First-principles data

Crystal  Space group  System  Theory  Remark  Result  experiment
Ruddlesden-Popper barium orthostannate  I4/mmm  partner: Au(111), face: (1 0 0)  r2SCAN  -  r²SCAN adhesion energy per unit area on gold (111) 0.49 J/m2; Wad/W_coh with Au(111) (r2SCAN) 0.28; interface energy γ_int with the (111) face of gold from r²SCAN 1.38 J/m2  -
Pa-3 PdSb2(100) grown on Fm-3m RbH(100)  -  -  r2SCAN+rVV10  -  shortest distance across the interface 1.80 Å; dipole potential step across the interface 2.03 eV  -
Pm-3m BaSnO3(110) grown on F-43m InP(110)  -  -  r2SCAN+rVV10  -  work of separation per unit area 1.31 J/m2; shortest distance across the interface 2.18 Å; dipole potential step across the interface -0.898 eV  -
R-3m Bi3Se4(0001) grown on P4/nmm WO3(001)  -  -  r2SCAN+rVV10  this method failed a lab check: work of separation  work of separation per unit area 0.377 J/m2  -
C3Hf4N  R-3m  -  r2SCAN  -  incompressibility 252 GPa  -
tellurium trioxide (TeO3)  P42/mnm  -  HSE06  -  computed band gap 2.4 eV  TeO3 (VF3-type rhombohedral (phase I, beta-TeO3), R-3c): band gap 3.25 eV (powder)
P-3m1 MgBr2(0001) on P-4m2 AlGaAs2(112) [zincblende (110)]  -  -  r2SCAN+rVV10  -  work of separation per unit area 0.174 J/m2; shortest distance across the interface 3.70 Å; dipole potential step across the interface -0.102 eV  -
Fm-3m KCl(100)/F-43m InAs(110) heterojunction, coincidence cell 2  -  -  r2SCAN+rVV10 with HSE06 band edges  -  valence band offset Ev(KCl) − Ev(InAs) -3.08 eV; conduction band offset Ec(KCl) − Ec(InAs) 3.23 eV  -
Fm-3m BaTe(100) on I4/mmm Ca4P2O(001)  -  -  r2SCAN+rVV10  -  work of separation per unit area 0.462 J/m2; shortest distance across the interface 3.29 Å; dipole potential step across the interface 0.0744 eV  -
Fm-3m RbI(100)/I-42m Zr3GeO8(001) heterojunction  -  -  r2SCAN+rVV10 with HSE06 band edges  -  valence band offset Ev(RbI) − Ev(Zr3GeO8) 1.78 eV; conduction band offset Ec(RbI) − Ec(Zr3GeO8) 0.669 eV  -
F-43m BeSe(110) grown on I-42d CuAlS2(110)  -  -  r2SCAN+rVV10  -  work of separation per unit area 1.43 J/m2; shortest distance across the interface 2.07 Å; dipole potential step across the interface -0.0823 eV  -
Pm-3m TmMg(110) on P42/mnm ZnF2(110)  -  -  r2SCAN+rVV10  this method failed a lab check: work of separation  work of separation per unit area 3.00 J/m2  -